crystal; symmetry; case; theory; remark; calculated bandgap [eV]; observed
Cl3CuK2; I4/mmm; -; r2SCAN meta-GGA; -; 1.79; -
FNa2S2V; C2/m; at 16 GPa; TM; -; 0.00; -
CdHgMgS3; C222; -; B3PW91; -; 2.38; -
AlAsIn2P2; P3m1; -; r2SCANh; -; 1.57; -
Ca2BiTlS5; Cmc21; at 6 GPa; r2SCAN meta-GGA; -; 0.87; -
Cu2GeHgS4; C2; -; CAM-B3LYP; -; 3.90; Cu2GeHgS4 (high-temperature orthorhombic, Pmn21): band gap 1.6 eV
CdF6Mo; R-3; (0001) plane strained biaxially by -0.8%; r2SCAN meta-GGA; -; 0.57; -
LaOS; Cmce; under biaxial strain of -3.6% in the (010) plane, other dimensions fixed; PBE0@PBE; -; 3.39; unstrained LaOS (Cmce): band gap 2.56 eV (powder, diffuse reflectance)
CaRuO4; I41/amd; -; r2SCAN meta-GGA; -; 1.14; -
Pu2O3; P-3m1; -; HSE06 hybrid DFT; doubtful; 0.00; -
AsBGaP; Pmm2; -; HSE06 hybrid DFT; -; 0.92; -
BaMn2Si2; I4/mmm; -; HSE06 hybrid DFT; doubtful: it relaxed to a cell whose proportions differ from the given one's by over 8%; 0.00; -
Mo5Nb; P-3m1; -; PBEsol+DMFT; -; 0.00; -
AlMn2Si; I4/mmm; FM; r2SCAN meta-GGA; -; 0.00; -
AlRhRu2; P4/mmm; -; PBEsol+SOC; -; 0.00; -
HfZrI4Cl2; C2; +1% biaxial strain in the (001) plane; DFT-LDA; -; 0.00; -